DFT results

At the r2SCAN level, monoclinic FeMnO3 in Cc shows a volume of 10.0 Å³/atom.
According to r2SCAN+rVV10, monoclinic CrNa2Cl4 in P21/c has a volume of 21.9 Å³/atom. Experiment gives it a volume of 22.69 Å³/atom (diffraction).
At the r2SCAN+rVV10 level, Rb4Cu4Br7Cl4 in P4/mmm shows a volume of 26.3 Å³/atom.
At the PBE level, Sc3Ni2Ge3 in Cmcm shows a volume of 16.7 Å³/atom.
According to r2SCAN, triclinic Ga6P7H3 in P1 has a volume of 18.1 Å³/atom.
According to PBEsol, hexagonal Ni6Si2B in P-62m has a volume of 10.0 Å³/atom. When it is measured, the volume is 10.38 Å³/atom (diffraction).
According to r2SCAN+rVV10, hexagonal BiSnK in P63mc has a volume of 37.8 Å³/atom.
At the r2SCAN level, monoclinic Mn2Li2OTe2 in P21/m shows a volume of 18.3 Å³/atom.